DFT results

formula; symmetry; case; method; remark; calculated smallest direct gap [eV]; measured
CO2; R-3c; under 2 GPa pressure; HISS; -; 9.836; -
B5P3Sb2; R3m; +3% biaxial strain in the (0001) plane, other dimensions held; HSEsol; -; 1.491; -
PbCd2ZnSe4; Pm; -; B1WC; -; 2.039; -
SrGeS2; R-3m; -; evGW0@r²SCAN; -; 2.477; -
ordered Cd0.75Zn0.25Te; Amm2; -; PBE0-1/3; -; 2.754; -
CsPbInCl6; P312; -; DD-r²SCANH; -; 6.659; -
BiBr3; C2/m; -; DFT (LDA); -; 2.588; -
hexagonal WSi2; -; -; MS0; doubtful: the gap is so narrow that the bands may be crossed or inverted; 0.740; -
RhNbO4; Cmmm; -; DFT-HSE06; doubtful; 0.916; -
In2Ga2S3Se; Cm; -; DFT-r2SCAN; -; 1.418; -
orthorhombic AgCNS; -; -; DFT (LDA); -; 2.104; -
MgBiO3; R3; -; DFT-HSE06; -; 2.632; -
ordered Mo0.75W0.25O3; Cm; (001)-plane biaxial strain: +2.4%, cell clamped out of plane; HISS; -; 3.403; -
scheelite-type LuVO4; I41/a; at 20 GPa; DFT-HSE06; -; 4.398; LuVO4 (I41/amd) at ambient pressure: band gap = 3.8 eV (single crystal)
Ba2AlTaO6; Fm-3m; under 15 GPa pressure; DD-PBE0; -; 5.602; -
SnBr2; C2/m; at 8 GPa; sX-LDA; -; 1.779; SnBr2 (Pnma) at ambient pressure: band gap = 3.4 eV (powder, 300 K, diffuse reflectance)